DFT results

Measurements on MgCr2O4 (Fd-3m) find a bulk modulus of 198.2 GPa (powder, synchrotron XRD in diamond-anvil cell to 10 GPa). We ran PBEsol on magnesium chromite (space group I4$_{1}$/amd) and found that its compression modulus is 180 GPa.
We ran PBE on ordered In$_{2}$S$_{1.5}$Se$_{1.5}$ (space group R32) and found that its compression modulus is 62 GPa.
We ran PET-OMAD-S (machine-learned potential) on RbLaAsCl (space group R3m) and found that its compression modulus is 29 GPa.
When Cd$_{2}$ZnTe$_{3}$ (space group Cm) is calculated with PBE, the compression modulus is 37 GPa.
In experiments on GaN (Fm-3m), the bulk modulus is 208 GPa (rock salt, high-pressure phase, bulk sample, high-pressure X-ray diffraction). We ran PBE on rock-salt GaN (space group Fm-3m) and found that its compression modulus is 206 GPa.
When unstrained Mg2Pb (Fm-3m) is measured, the bulk modulus is 38.6 GPa (Voigt average from measured stiffnesses). We ran AM05 on magnesium plumbide (space group Fm-3m) (same cell size and shape as Mg$_{2}$Sn) and found that its compression modulus is 48 GPa.
When InScO$_{3}$ (space group R3c) is calculated with MACE-MPA-0 (machine-learned potential), the compression modulus is 162 GPa.
When chromium(II,III) fluoride (space group C2/c) is calculated with PBE, the compression modulus is 42 GPa.
We ran r2SCAN on Ca$_{2}$GaSbO$_{6}$ (space group P4/mmm) (remark: doubtful: the cell is unstable against strain in DFT) and found that its compression modulus is 175 GPa.
When Cs$_{2}$PdBr$_{3}$Cl (space group Amm2) is calculated with SevenNet-l3i5 (machine-learned potential), the compression modulus is 9 GPa.
We ran SevenNet-0 (machine-learned potential) on Na2TaNbO6 (space group Amm2) and found that its compression modulus is 56 GPa.
We ran PET-OMAD-S (machine-learned potential) on BaSrPt2As2 (space group P-3m1) and found that its compression modulus is 72 GPa.
When half-Heusler yttrium platinum bismuthide is calculated with BLYP, the compression modulus is 79 GPa.
As measured, Cr (Im-3m) has a bulk modulus of 160 GPa (298 K). When chromium (space group Im-3m) is calculated with PBE (remark: doubtful), the compression modulus is 260 GPa.
Experimentally, Mo (Im-3m) has a bulk modulus of 261.2 GPa. We ran SCAN on molybdenum (space group Im-3m) and found that its compression modulus is 272 GPa.
When Zn$_{2}$C (space group Fm-3m) is calculated with PBEsol, the compression modulus is 151 GPa.
When Ni$_{3}$HgO$_{4}$ (space group Pm-3n) is calculated with PET-OMat-S (machine-learned potential), the compression modulus is 96 GPa.
When AlAs (P63/mmc) is measured, the bulk modulus is 73 GPa (NiAs type, high-pressure phase, extrapolated to zero pressure, EDXD). When B8 aluminum arsenide is calculated with PBEsol, the compression modulus is 91 GPa.
We ran PET-OMat-S (machine-learned potential) on KGdCr$_{2}$O$_{6}$ (space group P4/mmm) and found that its compression modulus is 155 GPa.
When In$_{2}$GaAlSe$_{6}$ (space group P-6m2) is calculated with SevenNet-0+D3(BJ) (machine-learned potential), the compression modulus is 62 GPa.
We ran PET-OMAD-S (machine-learned potential) on ordered Cd$_{0.75}$Hg$_{0.25}$S (space group P-43m) and found that its compression modulus is 60 GPa.
When Co (Fm-3m) is measured, the bulk modulus is 182 GPa (300 K). We ran MEAM (force field) on face-centered cubic cobalt and found that its compression modulus is 195 GPa.
When LuYO3 (space group P3m1) is calculated with PBEsol, the compression modulus is 159 GPa.
We ran PBEsol on YAlN$_{2}$ (space group R-3m) and found that its compression modulus is 198 GPa.
We ran MACE-MPA-0 (machine-learned potential) on Ga$_{5}$P$_{2}$As$_{2}$Sb (space group I-4m2) and found that its compression modulus is 66 GPa.
We ran PET-OMat-S (machine-learned potential) on IrRhCo$_{2}$ (space group Cm) and found that its compression modulus is 145 GPa.
We ran PET-MAD-S 1.6 (machine-learned potential) on Cs$_{3}$IBr$_{2}$ (space group P-6m2) and found that its compression modulus is 10 GPa.
We ran Stillinger-Weber (force field) on ordered Cd$_{0.5}$Hg$_{0.5}$Te (space group R3m) and found that its compression modulus is 42 GPa.
When Li3Zn (space group Fm-3m) is calculated with PBE, the compression modulus is 24 GPa.
When Co$_{3}$Pd (space group C2/m) is calculated with MACE-MPA-0 (machine-learned potential), the compression modulus is 181 GPa.
In experiments on Si (R-3), the bulk modulus is 108 GPa (Si-XII (r8), pressure derivative fixed at 5, compression). We ran Tersoff (force field) on R8 silicon (space group R-3) and found that its compression modulus is 91 GPa.
When CoPdNi$_{2}$Si$_{8}$ (space group Cm) is calculated with MACE-MPA-0 (machine-learned potential), the compression modulus is 159 GPa.